First-principles data

[SevenNet-l3i5 (machine-learned potential)] Sn3Si2C (I-4m2) (remark: without LO-TO splitting): top optical phonon = 427 cm-1
[PBE+D3(BJ)] HfVS2Se2 (P-3m1): volume = 20.0 Å³/atom
[DFT-PBEsol] Al3Ag (I4/mmm): volume = 16.4 Å³/atom
[rSCAN] Nb3NaK2O9 (P3m1) (remark: doubtful: it includes the strain energy of another functional's geometry): energy of formation = -2.68 eV/atom
[SevenNet-l3i5 (machine-learned potential)] B1-MoN (Fm-3m): energy of formation = -0.04 eV/atom; vs experimental value: MoN (phase not stated): formation enthalpy = -70 kJ/mol
[DFT-PBE] Ni2CoFe (Cmmm): net moment = 1.42 μB/atom
[DFT-PBEsol] V4C2AsCl (P-6m2), on the lattice of Co4C2AsCl: density of states within about 0.2 eV of the Fermi level = 0.664 states/eV per atom
[PET-MAD-S 1.6 (machine-learned potential)] CdAgMg2 (Fm-3m) (remark: without LO-TO splitting): top optical phonon = 225 cm-1
[MACE-MPA-0 (machine-learned potential)] AlIn2ScN4 (C2/m): lowest optical phonon at the zone centre (negative if imaginary) = 112.5 cm⁻¹
[PET-OMat-S (machine-learned potential)] CoRuMo4 (R-3m): lowest optical phonon at the zone centre (negative if imaginary) = 71.97 cm⁻¹
[PET-OMAD-S (machine-learned potential)] ZrSi4C5 (P3m1): volume = 11.5 Å³/atom
[DFT (LDA)] Cd4CaBaSb4 (P2/m): density of states within about 0.2 eV of the Fermi level = 0.042 states/eV per atom
[vdW-DF] ordered Hf0.5Zr0.5N (P4/mmm): energy of formation = -1.95 eV/atom
[DFT-PBE] TiSO5 (Pnma), +4.5% shear strain between [100] and [001]: mean distance to the nearest neighbour = 1.572 Å, shortest distance from Ti to its first shell of neighbours = 1.794 Å, longest distance from Ti to its first shell of neighbours = 2.199 Å
[PET-OMat-S (machine-learned potential)] CrS2, sheet (remark: without LO-TO splitting): top optical phonon = 504 cm-1
[DFT (r2SCAN)] ordered Sn0.75Ge0.25S2, sheet, +2% uniaxial strain along a shortest lattice vector: energy relative to the unstrained cell = 3.315 meV/atom, uniaxial stress, positive in tension = 1.413 N/m
[SevenNet-0 (machine-learned potential)] ordered Hf0.5Ti0.5O2 (P4/mmm): energy of formation = -3.17 eV/atom; vs experimental value: Hf0.5Ti0.5O2 (orthorhombic alpha-PbO2 type, disordered, Pbcn): formation enthalpy = -3.513 eV/atom (powder, 298 K, oxide-melt solution calorimetry with tabulated oxide enthalpies)
[AM05] cubic double perovskite WMgSr2O6, +3.6% biaxial strain in the (001) plane: volume = 13.0 Å³/atom
[DFT (LDA)] Nb3Hf3C4 (P3m1), at 5 GPa: computed band gap = 0.00 eV
[DFT-PBE] MoTaHfC3 (C2/c): density of states within about 0.4 eV of the Fermi level = 0.401 states/eV per atom
[PBE+D3] GaAs (remark: without LO-TO splitting): top optical phonon = 264 cm-1; vs experimental value: highest zone-centre phonon = 269.1 cm⁻¹ (polycrystal, 295 K, micro-Raman)
[DFT-PBE] Cd3Hg3STe5 (Pmmm), at 6 GPa: density of states within about 0.4 eV of the Fermi level = 0.343 states/eV per atom
[DFT (LDA)] BN (P-6m2), +2% biaxial strain in the (0001) plane, other dimensions held: energy relative to the unstrained cell = 23.10 meV/atom, mean in-plane stress, positive in tension = 20.29 GPa
[SevenNet-0 (machine-learned potential)] Fe3Pd2 (I4/mmm) (remark: without LO-TO splitting): top optical phonon = 351 cm-1